Ga2AlB2N5 (space group Imm2), at 2 GPa by rVV10 (remark: without LO-TO splitting) -> highest-frequency Γ mode without LO–TO splitting 974 cm⁻¹
BaZrP2O8 (space group P-3m1) by HSE12 -> calculated bandgap 6.31 eV
Na2KAt3 (space group P-3m1) by DFT-LDA -> E_form -1.36 eV/atom
Zn5SSe3Te (space group R3m) by PET-MAD-S 1.6 (machine-learned potential) -> stiffness matrix element C44 26.40 GPa, Poisson's ratio νH in the Hill approximation 0.286, longitudinal sound speed in the polycrystalline material 4.378 km s⁻¹, speed of sound (shear waves, polycrystal) 2.395 km s⁻¹, Debye temperature (elastic) 278.8 K
Al3N2P (space group P3m1) by r2SCAN meta-GGA -> cell volume per atom 13.3 Å³/atom
cubic GaAs by MS-B86bl -> cell volume per atom 23.5 Å³/atom [lab value: volume 22.59 Å³/atom (diffraction)]
Sc2Pt2Zn (space group C2/m) by HSE06 hybrid DFT -> calculated bandgap 0.00 eV
InLaYAl (space group F-43m) by r2SCAN meta-GGA -> density of electronic states g(E) within roughly 0.2 eV on either side of the Fermi level 0.422 states/eV per atom, average Fermi velocity 4.978 10⁵ m/s
CrMn2Ga (space group Fm-3m) by PET-OMat-S (machine-learned potential) -> bulk elastic modulus 156 GPa
Mn2P (space group P4/nmm) by DFT (PBEsol) (remark: not the ground state) -> cell volume per atom 11.4 Å³/atom [lab value: Mn2P (P-62m): volume 12.26 Å³/atom (diffraction)]
AgCu2AsSe4 (space group I-42m) by HSE06 hybrid DFT (remark: doubtful: it includes the strain energy of another functional's geometry) -> E_form -0.22 eV/atom
Al2PSbO8 (space group Cmmm) by HSE06 hybrid DFT -> E_form -2.26 eV/atom
ZrAgIn (space group F-43m) by r2SCAN meta-GGA -> E_form -0.16 eV/atom
CsLi2Cl3 (space group Immm) by PBEsol+D3(BJ) -> cell volume per atom 22.5 Å³/atom
Po3SeS5 (space group P1) by r²SCAN+D3(BJ) -> crystallographic density Dx 5.822 g/cm³, mean nearest-neighbor separation 2.352 Å, a-axis length 6.422 Å, cell length b 6.730 Å, lattice parameter c 6.929 Å, nearest-neighbor distance averaged over Se atoms 2.269 Å
WAu5 (space group Cmmm) by HSE06 hybrid DFT (remark: without LO-TO splitting) -> highest-frequency Γ mode without LO–TO splitting 148 cm⁻¹
Ta2Zr2GeSi (space group P4mm) by DFT (PBEsol) -> E_form -0.34 eV/atom
Bi2P2Te4IBr3 (space group Cm) by B3PW91 -> calculated bandgap 1.27 eV
Co2PtAl3 (space group P4/mmm) by HSE06 hybrid DFT -> calculated bandgap 0.00 eV
Mg4ZnCdS6 (space group C2/m), at 5 GPa by PET-OMAD-S (machine-learned potential) -> cell volume per atom 16.6 Å³/atom
Pb2HfTiO6 (space group Imm2) by DFT (PBEsol) -> effective mass of electrons 0.38 mₑ
Zr4Sn2CN (space group P-3m1) by r2SCAN meta-GGA -> E_form -1.07 eV/atom
Li3TaSe2Te2 (space group Cmm2) by r²SCAN+D3(BJ) (remark: without LO-TO splitting) -> highest-frequency Γ mode without LO–TO splitting 409 cm⁻¹
SrAlO3 (space group Pm-3m) by WC (remark: without LO-TO splitting) -> highest-frequency Γ mode without LO–TO splitting 663 cm⁻¹
solid hydrogen peroxide (HO), at 2 GPa by HSE06+D3 -> calculated minimum direct band gap 7.354 eV
MgPd5P (space group P4/mmm) by vdW-DF-cx (remark: doubtful: it includes the strain energy of another functional's geometry) -> E_form -0.56 eV/atom
ScCo2Ag (space group P4/mmm) by DFT (PBEsol) -> E_form 0.00 eV/atom
Mg2CdZnSe4 (space group Cm), +1.6% biaxial strain in the (001) plane by HSE06 hybrid DFT -> calculated bandgap 2.53 eV
ScRuNiAl (space group F-43m) by GAM -> density of electronic states g(E) within roughly 0.2 eV on either side of the Fermi level 0.317 states/eV per atom, average Fermi velocity 3.532 10⁵ m/s
Ca2Co2BSi (space group Immm), -1% biaxial strain in the (100) plane by r2SCAN meta-GGA -> a-axis length 3.930 Å, cell length b 5.956 Å, lattice parameter c 8.963 Å, crystallographic density Dx 3.750 g/cm³, mean nearest-neighbor separation 2.160 Å, minimum distance from B to its nearest neighbors 1.801 Å
MgCd4Te5 (space group I-4m2), -3% biaxial strain in the (001) plane by TASK -> calculated bandgap 2.24 eV
VRh2Sn (space group I4/mmm) by r2SCAN meta-GGA -> density of electronic states g(E) within roughly 0.4 eV on either side of the Fermi level 0.679 states/eV per atom, spin polarisation in the vicinity of the Fermi level 57.11 %, largest single-site spin moment (m_max) 1.768 Bohr magnetons